[r2SCAN+rVV10] rubidium sodium zinc phosphide RbNaZn₂P₂ (Pmma): formation energy = -0.50 eV/atom
[r2SCAN+D4] Y₂Al₂O₅Cl₂ (I4/mmm): volume = 15.2 Å³/atom
[r2SCAN+rVV10] Ba₂H₂BrF (P3m1): hole mass in the heaviest direction = 28.97 mₑ, holes' distance to the next band at their edge = 2.48 eV, electrons' least distance to the next band, among the states near their edge = 0.34 eV, holes' least distance to the next band, among the states near their edge = 1.85 eV, mean mass of the heavier carrier = 1.30 mₑ, ratio of the heavier carrier's mean mass to the lighter one's = 1.30
[the Bethe-Salpeter equation (on r2SCAN's bands, from G0W0's gap)] Kurrol's salt KPO₃, gap: G0W0: computed photon energy of the first bright exciton (counted from G0W0's gap) = 7.49 eV
[r2SCAN+rVV10] Ba₂NCl (R-3m): magnetic moment = 0.00 μB/atom
[r2SCAN+rVV10] Mg₄As₂Se (R-3m): formation energy = -0.93 eV/atom
[r2SCAN+rVV10] PbGe2Se3 (Cc): volume = 25.7 Å³/atom
[r²SCAN] CuTiSe2 (P3m1): volume = 19.6 Å³/atom
[a calculation of effective masses (r2SCAN on HSE06's structure, without spin-orbit coupling)] Sr₃SnSeS₃ (Cm): hole mass in the lightest direction = 0.11 mₑ, hole mass in the heaviest direction = 5.99 mₑ, holes' distance to the next band at their edge = 2.06 eV, electrons' least distance to the next band, among the states near their edge = 0.14 eV, holes' least distance to the next band, among the states near their edge = 1.94 eV, distance from the electrons' edge to the other spin's = 0.00 eV
[r²SCAN] potassium lutetium zinc germanide KLuZn₂Ge₂ (P-6m2): formation energy = -0.37 eV/atom
[HSE] LiTaO3 (R-3c): volume = 10.6 Å³/atom [lab value: LiTaO3 (R3c): volume = 10.57 Å³/atom (293 K, diffraction)]
[r²SCAN] HfP (Fm-3m): volume = 17.8 Å³/atom
[r2SCAN+rVV10] GeBrF5 (C2/c): field gradient Vzz at Br = 179.40 10²¹ V/m², asymmetry η of the gradient at Br = 0.01, quadrupole resonance frequency of ⁷⁹Br = 669.57 MHz, quadrupole coupling of ⁷⁹Br = 1339.13 MHz
[PBEsol, Reuss's bound at 300 K] iridium germanide IrGe (Pnma): Reuss bulk modulus at 300 K by PBEsol = 180.1 GPa
[r2SCAN+rVV10] Cs2TeO4 (Pnma): density = 4.73 g/cm³, energy above competing phases = -93 meV/atom, cohesive energy = 3.79 eV/atom
[G0W0 from r2SCAN (with r2SCAN's spin-orbit coupling added)] LiSbP₂Se₆ (P2₁): computed least direct gap by G0W0 with spin-orbit coupling = 2.51 eV, computed excess of the least direct gap over the band gap by G0W0 with spin-orbit coupling = 0.13 eV
[r²SCAN] SnSbSF₃ (P1): computed Kane energy of the transition across the least direct gap = 0.21 eV
[r2SCAN+rVV10] CsHS (I4/m): largest Brillouin figure n⁷p²/ρv = 388.7 10⁻⁹ m² s/kg, change of the mean refractive index with pressure = 38.49 10⁻³ per GPa, largest stress-optic coefficient = 9.46 per TPa, largest acousto-optic figure of merit for longitudinal sound = 32.7 10⁻¹⁵ s³/kg
[G0W0 from r2SCAN (with r2SCAN's spin-orbit coupling added)] KBiS2 (C2/c): computed least direct gap by G0W0 with spin-orbit coupling = 2.15 eV, computed excess of the least direct gap over the band gap by G0W0 with spin-orbit coupling = 0.00 eV
[DD-r2SCANH with spin-orbit coupling] RbH₂PO₃ (P1): computed band gap = 10.25 eV
[r²SCAN] potassium sodium beryllium fluoride K₃NaBe₂F₈ (P-3m1) (remark: without LO-TO splitting): highest zone-center phonon = 941 cm-1
[r2SCAN+rVV10] alpha-KHF₂: volume = 12.9 Å³/atom [lab value: volume = 13.68 Å³/atom (diffraction)]
[r2SCAN with independent particles and HSE06's gap] GeBrCl₄ (P-3), gap: HSE06, wavelength: 589, thickness: 500: electronic permittivity by independent particles = 2.63
[r²SCAN] lithium tungsten nitride Li₆WN₄ (P4₂/nmc): electronic permittivity by r2SCAN = 4.46